A neutral H interstitial in Bi3SbS2Te4 [P1] (30-atom cell) was studied in HSE06+D3(BJ) (remark: doubtful: the k-mesh, or the interpolation on it, may be too coarse), where its computed maximum bandgap in the neighbourhood of the Fermi energy equals 0.593 eV.

CaCu3Sn4O12 [No. 204] was studied in hybrid DFT (HSE06), where its computed maximum bandgap in the neighbourhood of the Fermi energy equals 3.160 eV, its computed ε(lowest unoccupied) − ε(highest occupied) equals 3.160 eV and its largest atomic spin magnetic moment equals 0.747 μB.

Al2In13Ga9Se24 [No. 157] (pair in the close arrangement) was studied in HSE12, where its computed maximum bandgap in the neighbourhood of the Fermi energy equals 1.577 eV and its computed ε(lowest unoccupied) − ε(highest occupied) equals 1.577 eV.

A neutral vacant O site (Va_O) in Rb2Zn2OS2 [No. 12] (cell size N_atoms = 28) was studied in optB88-vdW, where its computed maximum bandgap in the neighbourhood of the Fermi energy equals 2.152 eV and its computed ε(lowest unoccupied) − ε(highest occupied) equals 2.152 eV.

Within hybrid DFT (HSE06), a Se substitutional on P (Se_P) (site 3 of 6) in In3Ga4P6As [No. 44] (substituted fraction x = 1/12) is found to have a computed maximum bandgap in the neighbourhood of the Fermi energy of 1.278 eV and a computed ε(lowest unoccupied) − ε(highest occupied) of 0.000 eV.

Sn substituting for Ge (site 1 of 2) in GeS2 [Fdd2] (1 in 12) was studied in ωB97X, where its computed maximum bandgap in the neighbourhood of the Fermi energy equals 8.594 eV and its computed ε(lowest unoccupied) − ε(highest occupied) equals 8.594 eV. Measurements on undoped GeS2 (phase not stated) find a band gap of 3.4 eV.

Within BLYP+D3, In2GaN3 [No. 157] is found to have a computed maximum bandgap in the neighbourhood of the Fermi energy of 0.276 eV and a computed ε(lowest unoccupied) − ε(highest occupied) of 0.276 eV.

Within DD-RSH-CAM, a S substitutional on O (S_O) (site 1 of 4) in MgNiP2O7 [No. 5] (substituted fraction x = 1/21) is found to have a computed maximum bandgap in the neighbourhood of the Fermi energy of 7.739 eV, a computed ε(lowest unoccupied) − ε(highest occupied) of 7.739 eV, a total magnetic moment per cell of 6 μB and a largest atomic spin magnetic moment of 1.859 μB.

A neutral Ge vacancy in SnGeSe4 [P-42c] (24-atom cell) was studied in DSH, where its computed maximum bandgap in the neighbourhood of the Fermi energy equals 2.140 eV and its computed ε(lowest unoccupied) − ε(highest occupied) equals 2.140 eV.

Within hybrid DFT (HSE06), a two-dimensional structure of AsP is found to have a computed maximum bandgap in the neighbourhood of the Fermi energy of 2.499 eV and a computed ε(lowest unoccupied) − ε(highest occupied) of 2.499 eV.

A neutral vacant Hf site (Va_Hf) in Sn2HfSiO6 [No. 146] (cell size N_atoms = 40) was studied in hybrid DFT (HSE06), where its computed maximum bandgap in the neighbourhood of the Fermi energy equals 2.378 eV and its computed ε(lowest unoccupied) − ε(highest occupied) equals 0.000 eV.

A Be substitutional on Si (Be_Si) in BaSi2 [No. 212] (Be doping level: 6.25%) was studied in HSE12 (remark: doubtful: a hybrid seldom loses a moment, so this one has probably kept a false state from its start), where its computed maximum bandgap in the neighbourhood of the Fermi energy equals 0.246 eV, its computed ε(lowest unoccupied) − ε(highest occupied) equals 0.246 eV, its total magnetic moment per cell equals 0.000 μB and its largest atomic spin magnetic moment equals 0.000 μB. In the lab, undoped BaSi2 (orthorhombic BaSi2 type, Pnma) shows a band gap of 1.3 eV (300 K, indirect).

Within hybrid DFT (HSE06), Nb substituting for V in a sheet of VPtSe4 (1 in 6) (remark: doubtful: the cell isn't fully relaxed) is found to have a computed maximum bandgap in the neighbourhood of the Fermi energy of 0.975 eV, a computed ε(lowest unoccupied) − ε(highest occupied) of 0.975 eV, a total magnetic moment per cell of 6 μB and a largest atomic spin magnetic moment of 1.844 μB.

Within DFT (LDA), a neutral Mg-on-Zn antisite (site 2 of 5) in Mg2CdZn5O8 [R3m] (48-atom cell) is found to have a computed maximum bandgap in the neighbourhood of the Fermi energy of 0.349 eV and a computed ε(lowest unoccupied) − ε(highest occupied) of 0.349 eV.

Within DFT-PBEsol, LiSc2NbN4 [No. 42] is found to have a computed maximum bandgap in the neighbourhood of the Fermi energy of 0.533 eV and a computed ε(lowest unoccupied) − ε(highest occupied) of 0.533 eV.

Sb substituting for Se (site 3 of 3) in Mo4Se3Te5 [Pm] (1 in 6) was studied in r²SCAN+rVV10, where its computed maximum bandgap in the neighbourhood of the Fermi energy equals 0.649 eV and its computed ε(lowest unoccupied) − ε(highest occupied) equals 0.000 eV.

Within PBEsol0, a neutral S vacancy (next to 4 Pb and 2 Sn) in PbCdSn2S4 [Pm] (32-atom cell) (remark: doubtful) is found to have a computed maximum bandgap in the neighbourhood of the Fermi energy of 0.712 eV.

Bi2Sb2SeTe5 [C2/m] was studied in B1WC, where its computed maximum bandgap in the neighbourhood of the Fermi energy equals 0.721 eV and its computed ε(lowest unoccupied) − ε(highest occupied) equals 0.721 eV.

Within hybrid DFT (HSE06), a Na substitutional on Ba (Na_Ba) (site 1 of 3) in Ba5Ta4O15 [No. 164] (substituted fraction x = 1/5) (remark: doubtful: the k-mesh, or the interpolation on it, may be too coarse) is found to have a computed maximum bandgap in the neighbourhood of the Fermi energy of 4.076 eV. Measurements on Ba5Ta4O15 (P-3m1) find an optical gap of 4.06 eV (undoped).

YInGeS4 [No. 4] was studied in HISS, where its computed maximum bandgap in the neighbourhood of the Fermi energy equals 2.709 eV and its computed ε(lowest unoccupied) − ε(highest occupied) equals 2.709 eV.

Within hybrid DFT (HSE06), S substituting for O in CdZn3O4 [P-43m] (1 in 16) is found to have a computed maximum bandgap in the neighbourhood of the Fermi energy of 1.757 eV and a computed ε(lowest unoccupied) − ε(highest occupied) of 1.757 eV. Experiment gives CdZn3O4 (alloy, P63mc) a band gap of 2.46 eV (film, near-band-edge luminescence).

An In substitutional on Pb (In_Pb) in Cs2PbTe2 [No. 15] (substituted fraction x = 1/6) was studied in hybrid DFT (HSE06), where its computed maximum bandgap in the neighbourhood of the Fermi energy equals 0.826 eV, its computed ε(lowest unoccupied) − ε(highest occupied) equals 0.579 eV, its total magnetic moment per cell equals 1 μB and its largest atomic spin magnetic moment equals 0.212 μB.

Within hybrid DFT (HSE06), a Sn substitutional on Sc (Sn_Sc) in zircon ScVO4 (substituted fraction x = 1/6) is found to have a computed maximum bandgap in the neighbourhood of the Fermi energy of 3.192 eV, a computed ε(lowest unoccupied) − ε(highest occupied) of 0.882 eV, a total magnetic moment per cell of 1 μB and a largest atomic spin magnetic moment of 0.183 μB. As measured, undoped ScVO4 (I41/amd) has an optical gap of 3.49 eV (77 K, lowest band of the luminescence excitation spectrum).

Within hybrid DFT (HSE06), neutral Cs on the Rb site (Cs_Rb) in CsRbC2 [No. 62] (cell size N_atoms = 32) is found to have a computed maximum bandgap in the neighbourhood of the Fermi energy of 4.569 eV and a computed ε(lowest unoccupied) − ε(highest occupied) of 4.569 eV.